Calculated properties

According to GGA-PBEsol, Y2O3 [P-421c] (+2.4% biaxial strain in the (110) plane) has a volume of 18 Å³ per atom. Measurements on unstrained Y2O3 (Ia-3) find a volume of 14.90 Å³/atom (295 K, diffraction).

According to LDA, a 2D form of lead selenide (-0.5% in-plane uniaxial strain perpendicular to the shortest lattice vector) (remark: doubtful) has a hole mass (harmonic mean over directions) of 0.112 m_e.

According to rigid-ion Morse (force field), GeO6Si2 [C2, #5] (uniaxially strained by -1% along [001]) (remark: without LO-TO splitting) has a top optical phonon of 1047 cm⁻¹.

At the LDA level, CuGaS2 [P63/mmc] shows a lowest optical phonon at the zone centre (negative if imaginary) of 10.71 cm⁻¹.

At the r2SCAN+D3(BJ) level, O3S3Sc4 [P2/m, #10] (at 8 GPa) shows a volume of 14 Å³ per atom.

According to GGA-PBEsol, Cd4S3Se [Pm] has a lowest optical phonon at the zone centre (negative if imaginary) of 34.91 cm⁻¹.

At the MACE-MPA-0 (machine-learned potential) level, Fe2CoCu [Pmmm] (remark: without LO-TO splitting) shows a top optical phonon of 231 cm⁻¹.

At the GFN1-xTB (tight binding) level, CuAu-ordered Al0.5Ga0.5As shows a volume of 23 Å³ per atom.

At the B3LYP level, O6Pb2SnTi [P4/mmm, #123] shows a calculated smallest direct gap of 3.400 eV.

According to LDA, C2NbSi [P3m1, #156] has a volume of 12 Å³ per atom.

At the SevenNet-l3i5+D3(BJ) (machine-learned potential) level, titanium orthosilicate [F-43m, #216] shows a shear modulus (Hill average) of 23.50 GPa, a Young's modulus (Hill average) of 65.68 GPa, an elastic constant C11 of 126.9 GPa, an elastic constant C12 of 96.33 GPa, an elastic constant C44 of 31.38 GPa and a Poisson's ratio (Hill average) of 0.397.

At the RPBE+D3 level, argutite (germanium dioxide) (biaxially strained by +1% in the (100) plane) shows a calculated band gap of 0.9 eV. In experiments on unstrained GeO2 (rutile, P42/mnm), the band gap is 4.68 eV (10 K, optical absorption).